With BEEF-vdW, we obtain for neutral antisite Mg on the Pd sublattice (MgPd) (5-fold site) in Ge$_{4}$MgPd$_{3}$Sr$_{2}$ (space group P$\bar{4}$m2, #115) (periodic cell with 30 atoms) an electronic density of states near the Fermi level (within about 0.4 eV) of 0.469 states/eV per atom.

Calculations on a Br dopant on a S site (BrS) (site 2 of 2) in tantalum disulfide (space group R$\bar{3}$m, #166) (1-in-16 replacement) with r2SCAN+D3(BJ) yield a substitutional energy of 0.3 eV.

Calculations on a neutral Se vacancy (VSe) (5-fold site) in CsScSe$_{5}$U (space group Cmcm, #63) (32-atom supercell, referenced to the pure elements) with PBEsol yield a defect formation energy of 0.5 eV.

When undoped GaTaO4 (P2/c) is measured, the band gap is 4.61 eV (powder, diffuse reflectance). Calculations on a Pt dopant on a Ga site (PtGa) in wolframite-type gallium tantalate (space group P2/c, #13) (with 12.5% platinum) with HSE06 yield a calculated largest gap near E$_{F}$ of 1.849 eV, a calculated E$_{gap}$ (HOMO-LUMO) of 1.849 eV, a total spin moment m$_{s}$ of the cell of 1 Bohr magnetons and a largest atomic spin magnetic moment of 0.572 Bohr magnetons.

Calculations on a Hg dopant on a Cu site (HgCu) in chalcopyrite copper aluminum disulfide (with 6.25% mercury) with SOGGA (remark: doubtful: the moment doesn't fit the electron count, so bands are partly filled on this k-mesh) yield a total spin moment m$_{s}$ of the cell of 0.749 Bohr magnetons and a largest atomic spin magnetic moment of 0.209 Bohr magnetons.

With PBEsol, we obtain for a C dopant on a N site (C$_{\mathrm{N}}$) (next to 3 Ti and 3 V) in N$_{3}$TiVZr (space group P3m1, #156) (1-in-12 replacement) a substitutional energy of 1.4 eV.

With PBEsol, we obtain for a (010) slab of Ga$_{3}$In$_{2}$P$_{2}$Sb$_{3}$ (space group Cm, #8) (thickness t = 6.4 Å) an E$_{surf}$ of 0.6 J m-2.

Calculations on the (100) surface of YInV2O8 (space group I-4m2) (3.5 Å film) with r²SCAN yield an E$_{surf}$ of 0.7 J m-2.

With TPSS, we obtain for neutral antisite Rh on the Mg sublattice (RhMg) (next to 3 Ag, 4 Au, 6 Mg and 1 Rh) in AgAu$_{2}$Mg$_{4}$Rh (space group R$\bar{3}$m, #166) (32-atom supercell, referenced to the pure elements) (remark: doubtful: it includes the strain energy of another functional's geometry) a defect formation energy of 1.2 eV.

Calculations on a neutral Cd vacancy (VCd) in CdClF$_{2}$Tl (space group P4mm, #99) (30-atom supercell, referenced to the pure elements) with rVV10 yield a defect formation energy of 3.9 eV.

With PBEsol, we obtain for Al$_{2}$Au$_{3}$NiZr$_{2}$ (space group P3m1, #156) a formation enthalpy of -0.6 eV per atom.

Calculations on a (100) slab of GeSmTi (space group I4/mmm, #139) (thickness t = 6.0 Å) with PBEsol+DMFT yield a long-time d-shell moment in the paramagnet (maximum over sites) of 0.577 Bohr magnetons, a largest instantaneous d-shell magnetic moment of 1.752 Bohr magnetons and a mass enhancement m*/m of 1.253.

With r²SCAN, we obtain for InO$_{3}$V (space group R3c, #161) a mean atomic volume of 11 Å^3/atom.

With SCAN0, we obtain for NiPO4 (space group I41md) a net magnetic moment μ of 0.2 Bohr magnetons per atom.

With HISS, we obtain for neutral antisite C on the S sublattice (C$_{\mathrm{S}}$) in C$_{2}$SV$_{4}$Zn (space group P$\bar{6}$m2, #187) (periodic cell with 32 atoms) an electronic density of states near the Fermi level (within about 0.4 eV) of 0.361 states/eV per atom.

Calculations on RuPb2 (space group P42/mnm) with HSE06 yield a calculated bandgap energy of 0.0 eV.

Calculations on a (100) slab of Sb$_{2}$Ti$_{8}$Zn (space group C2/m, #12) (thickness t = 13.5 Å) with r²SCAN yield a calculated bandgap energy of 0.0 eV.

With OFR2, we obtain for Ba2SrRuO5 (space group Immm) a net magnetic moment μ of 0.1 Bohr magnetons per atom.

Calculations on CdHg$_{2}$MgS$_{3}$Se (space group Pm, #6) with optB88-vdW (remark: doubtful: it includes the strain energy of another functional's geometry) yield an excess enthalpy over a mechanical mixture of Amm2 CdHg$_{3}$S$_{3}$Se and Amm2 CdMg$_{3}$S$_{3}$Se of 5.583 meV atom⁻¹.

With PBEsol, we obtain for a Si dopant on a C site (SiC) (site 1 of 3) in C$_{5}$MoTi$_{4}$ (space group R$\bar{3}$m, #166) (1-in-20 replacement) an electronic density of states near the Fermi level (within about 0.4 eV) of 0.298 states/eV per atom.

With LDA, we obtain for Mn$_{5}$MoV$_{4}$ (space group P4/mmm, #123) an electronic density of states near the Fermi level (within about 0.2 eV) of 0.544 states/eV per atom.

With GW (G0W0 from r2SCAN), we obtain for rhombohedral Zn4SSeTe2 (space group R3m, No. 160) a calculated largest gap near E$_{F}$ of 1.452 eV and a calculated E$_{gap}$ (HOMO-LUMO) of 1.452 eV.

With r2SCAN+D3(BJ), we obtain for a N dopant on a S site (NS) (site 2 of 4) in NbS$_{8}$TaW$_{2}$ (space group P$\bar{6}$m2, #187) (1-in-24 replacement) an electronic density of states near the Fermi level (within about 0.4 eV) of 0.380 states/eV per atom.

With LDA+U, we obtain for CrLiSe$_{2}$ (space group P$\bar{3}$m1, #164) a net magnetic moment μ of 0.8 Bohr magnetons per atom.

Calculations on Cu substituting for Ni in YbNiSb (space group F-43m) (1 in 8) with PET-OMat-S (machine-learned potential) yield a substitutional energy of 0.9 eV.

Calculations on LaLu3Ni4Sn2 (space group Amm2) with r²SCAN yield a mean nearest-neighbour (NN) distance of lutetium for a coordination number of 6 of 2.818 angstrom.

With PBEsol, we obtain for a (11$\bar{2}$0) slab of Co$_{3}$Ni$_{2}$ (space group R$\bar{3}$m, #166) (thickness t = 4.9 Å) a net magnetic moment μ of 1.3 Bohr magnetons per atom.

With rev-vdW-DF2, we obtain for a neutral Se interstitial in La3GeSe2 (space group Immm) (30-atom cell) an electronic density of states near the Fermi level (within about 0.4 eV) of 0.345 states/eV per atom.

Calculations on the (010) surface of Ga2PAs (space group P21/m) (5.9 Å film) with HSE06 yield an ionization potential of 5.2 eV.

With TM, we obtain for CoTa$_{2}$ (space group I4/mcm, #140) an electronic density of states near the Fermi level (within about 0.4 eV) of 0.919 states/eV per atom.

Calculations on a neutral O vacancy (VO) (site 1 of 3) in barium bismuth oxyborate (space group P$\bar{1}$, #2) (28-atom supercell, referenced to the pure elements) with PBEsol+D3(BJ) (remark: doubtful: it includes the strain energy of another functional's geometry) yield a defect formation energy of 5.8 eV.

With HSE06, we obtain for a (101) slab of AlMg$_{4}$Pt$_{5}$ (space group P4/mmm, #123) (thickness t = 8.6 Å) a calculated bandgap energy of 0.0 eV.